Simulation summary

Calculations on hafnium-site lanthanum in monoclinic HfO2 (space group P21/c) (1 out of 8) with PET-OMat-S (machine-learned potential) yield a substitutional energy of 3.48 eV.
With DFT-PBE, we obtain for orthorhombic HfPtGe2 (space group Pmn21) an E_f of -0.50 eV per atom.
As measured, AlN (phase not stated) has an electron affinity of 1.9 eV (clean surface, approximate). With DFT (LDA), we obtain for the cubic AlN(110) surface (space group Fm-3m) (film 21.5 angstroms in thickness) an electron affinity of 3.52 eV.
Calculations on WO2 (space group Fddd) with revPBE yield a DOS within ~0.4 eV of EF of 0.311 states/eV per atom.
Calculations on tin-site zirconium in tetragonal Hf2SnSiO8 (space group I-4m2) (1 out of 4) with SevenNet-l3i5 (machine-learned potential) yield a substitutional energy of -4.69 eV.
With MACE-MPA-0 (machine-learned potential), we obtain for the rhombohedral AgInTe2(11-20) surface (space group R-3m) (film 6.3 angstroms in thickness) a γ_surf of 0.37 J/m².
Experimentally, the (111) surface of Au (Fm-3m) has a work function of 5.5 eV ((111) face, two-photon photoemission). Calculations on the Au(111) surface (film 7.1 angstroms in thickness) with MS2 yield a work function of 5.28 eV.
Calculations on the MgAgAs-type YAuPb(110) surface (film 7.1 angstroms in thickness) with DFT (r2SCAN) (remark: doubtful: it includes the strain energy of another functional's geometry) yield a γ_surf of 1.15 J/m².
With PET-MAD-S 1.6 (machine-learned potential), we obtain for monoclinic Sc5InN6 (space group C2/m) a volume per atom of 11.5 Å3/atom.
With MACE-MPA-0 (machine-learned potential), we obtain for rhombohedral ordered Sn0.5Ge0.5 (space group R-3m) a volume per atom of 28.9 Å3/atom.
With DFT-PBEsol, we obtain for tetragonal RuNiGe2 (space group P4/mmm) a DOS within ~0.2 eV of EF of 0.498 states/eV per atom.
Calculations on a two-dimensional (2D) nanosheet of monoclinic ordered MoSe1.4Te0.6 (space group Cm) (1 ML) with PET-OMAD-S+D3(BJ) (machine-learned potential) yield a cleavage energy Ecl of 0.89 J/m².